compound, space group, theory, remark, computed bandgap [eV], experiment
trigonal Cs2 I3 Tl1, "P3̄m1, No. 164", HSE06, -, 3.8, -
rhombohedral S4 Sn3 Sr1, "R3m, No. 160", HSE06, -, 1.2, -
hexagonal Cu1 La3 S7 Sn1, "P6₃, No. 173", HSE06, -, 2.9, -
Ca3C3Cl2, Cmcm, r²SCAN, -, 1.5, -
rhombohedral Al1 O3 Sb1, "R3̄, No. 148", HSE06, -, 3.8, -
NdZnAsO, P4/nmm, HSE06, 4f levels left out, 1.5, band gap = 1.9 eV (optical)
monoclinic Pb1 Pd2 Rb2 Sn1, "Pm, No. 6", PBEsol, -, 0.0, -
BaCdTe2, Pnma, r2SCAN+rVV10, -, 1.7, -